Calculated properties

With HSE06 hybrid DFT, we obtain for HfWGaC in P-3m1, No. 164 a computed energy gap of 0.00 eV.
Calculations on rhombohedral potassium metaniobate with HSE06 hybrid DFT yield a computed energy gap of 3.69 eV.
With rVV10, we obtain for VZrS3Te in P3m1 a computed energy gap of 0.00 eV.
With r2SCANh, we obtain for Cs3ClI2 in P-3m1, No. 164 a computed energy gap of 5.01 eV.
Calculations on caesium silver bismuth chloride double perovskite with PBE0 yield a computed energy gap of 3.54 eV. When Cs2AgBiCl6 (Fm-3m) is measured, the band gap is 2.77 eV (double perovskite).
With DD-RSH-CAM, we obtain for Li7TaO6 in R3, No. 146 ((11-20) biaxial strain, ε = -2.25%) a computed energy gap of 8.06 eV.
Calculations on barium hafnium sulfide in R-3c, No. 167 with SCAN+rVV10 yield a computed energy gap of 1.44 eV.
With WC, we obtain for hexagonal cadmium(II) sulfide (-2.25% strain applied along the [1-100] axis) a computed energy gap of 0.94 eV. When unstrained CdS (P63mc) is measured, the band gap is 2.5 eV.
With HSE06 hybrid DFT, we obtain for Si2SnGe in Fmm2 a computed energy gap of 0.32 eV.
Calculations on La4AlGa3 in Cm, No. 8 ((001) biaxial strain, ε = +2%) with r2SCAN meta-GGA yield a computed energy gap of 0.00 eV.
Calculations on Ti2PtNiGe2 in R3m (+2% uniaxial strain along [0001]) with LDA (VWN) yield a computed energy gap of 0.73 eV.
With DFT (PBEsol), we obtain for PbGe2Si2 in Imm2, No. 44 (lattice fixed to that of SnGe2Si2) a computed energy gap of 0.00 eV.